When ordered Hf0.5Zr0.5N (Pmma) ((010) in-plane biaxial strain of -2.4%) is calculated with PET-MAD-S 1.6 (machine-learned potential), the atomic volume is 11.3 Å³/atom.
When ordered Cs0.5Rb0.5Au (Fm-3m) is calculated with rev-vdW-DF2, the atomic volume is 36.1 Å³/atom.
When InFeF4 (C2/c) is calculated with PBE+U, the atomic volume is 15.8 Å³/atom.
When epsilon-FeSi-type nickel monosilicide is calculated with PBEsol, the atomic volume is 11.2 Å³/atom. Measurements on NiSi (Pnma) find a volume of 12.09 Å³/atom (diffraction).
When Cs2LiSbI6 (Fm-3m) is calculated with r2SCAN, the atomic volume is 43.3 Å³/atom.
We ran PBE+U on Sr3FeSi5O14 (P1) and found that its atomic volume is 12.9 Å³/atom.
When Zr4Cu4HgGe (Cmmm) (+0.5% biaxial strain in the (010) plane) is calculated with SevenNet-0 (machine-learned potential), the atomic volume is 17.4 Å³/atom.
When Te2MoO9 (Cmmm) is calculated with MACE-MPA-0 (machine-learned potential), the atomic volume is 15.1 Å³/atom.
We ran PET-OMat-S (machine-learned potential) on Pb2ZrHfO6 (P4/mmm) (under 9 GPa pressure) and found that its atomic volume is 13.8 Å³/atom.
When tungsten semicarbide (W2C) (Pbcn) is calculated with PET-MAD-S 1.6 (machine-learned potential), the atomic volume is 12.5 Å³/atom.
We ran PBEsol on potassium hexabromoselenate(IV) (K2SeBr6) (Fm-3m) and found that its atomic volume is 30.8 Å³/atom. Experiment gives it a volume of 30.91 Å³/atom (diffraction).
We ran PET-OMat-S (machine-learned potential) on ordered In0.25Ga0.75N (P6_3mc) and found that its atomic volume is 12.7 Å³/atom.
When In2CS (R3m) is calculated with SevenNet-l3i5+D3(BJ) (machine-learned potential), the atomic volume is 20.7 Å³/atom.
We ran PBEsol on lithium tungsten oxide (Li2WO4) (Fd-3m) ((001) in-plane biaxial strain of +1.2%) and found that its atomic volume is 10.9 Å³/atom. As measured, unstrained Li2WO4 (C2/c) has a volume of 10.36 Å³/atom (diffraction).
We ran PW91 on rutile-type tantalum(IV) oxide and found that its atomic volume is 12.0 Å³/atom. Experimentally, TaO2 (I41/a) has a volume of 11.31 Å³/atom (diffraction).
We ran MACE-MPA-0 (machine-learned potential) on PbCuS2 (P4/mmm) and found that its atomic volume is 20.9 Å³/atom.
When Sn2N2S (P6_3/mmc) is calculated with PET-MAD-S 1.6 (machine-learned potential), the atomic volume is 14.9 Å³/atom.
We ran PET-OMAD-S (machine-learned potential) on Nb4AlTe8 (F-43m) ((111) in-plane biaxial strain of +1.5%) and found that its atomic volume is 26.6 Å³/atom.
When Fe3Pt5 (Pm) is calculated with MACE-MPA-0 (machine-learned potential), the atomic volume is 14.6 Å³/atom.
We ran r²SCAN+D3(BJ) on Li2O (Fm-3m) (+2.4% biaxial strain in the (001) plane) and found that its atomic volume is 8.3 Å³/atom. When unstrained Li2O (Fm-3m) is measured, the volume is 8.22 Å³/atom (diffraction).
We ran PET-MAD-S 1.6 (machine-learned potential) on α-tricadmium tellurate and found that its atomic volume is 12.5 Å³/atom.
When YSc2InN4 (Pmm2) ((001) in-plane biaxial strain of +2%) is calculated with rSCAN, the atomic volume is 12.9 Å³/atom.
When Hf2SSe3 (P3m1) is calculated with MACE-MPA-0+D3(BJ) (machine-learned potential), the atomic volume is 23.3 Å³/atom.
When Y2Sc4AlN7 (Imm2) ([100] axis strained uniaxially by +2%) is calculated with PET-OMAD-S (machine-learned potential), the atomic volume is 11.9 Å³/atom.
When W2MoSi6 (C222) ((001) in-plane biaxial strain of +1%) is calculated with PBEsol, the atomic volume is 13.5 Å³/atom.
We ran LDA on zirconium(IV) chloride (ZrCl4) (P2/c) (under 6 GPa pressure) and found that its atomic volume is 20.9 Å³/atom. Measurements on ZrCl4 (Pa-3) at ambient pressure find a volume of 27.48 Å³/atom (diffraction).
When Zn2TiSnO6 (R3) (+1% uniaxial strain along [0001]) is calculated with PBEsol, the atomic volume is 10.8 Å³/atom.
When Y2Zn17 (R-3m) (-1.2% uniaxial strain along [0001]) is calculated with PET-OMat-S (machine-learned potential), the atomic volume is 16.0 Å³/atom. Experimentally, unstrained Y2Zn17 (R-3m) has a volume of 16.07 Å³/atom (diffraction).
We ran EAM (force field) on Au4Ag (C2/m) (+1% uniaxial strain along [010]) and found that its atomic volume is 16.9 Å³/atom.
When rock salt strontium monoselenide (under 8 GPa pressure) is calculated with SCAN, the atomic volume is 26.9 Å³/atom. In the lab, SrSe (Fm-3m) at ambient pressure shows a volume of 30.23 Å³/atom (diffraction).
When ordered Al0.5In0.5N (P-4m2) is calculated with revPBE, the atomic volume is 13.4 Å³/atom.
When BaK2S2 (P-3m1) ([11-20] axis strained uniaxially by +1%) is calculated with PBEsol, the atomic volume is 31.8 Å³/atom.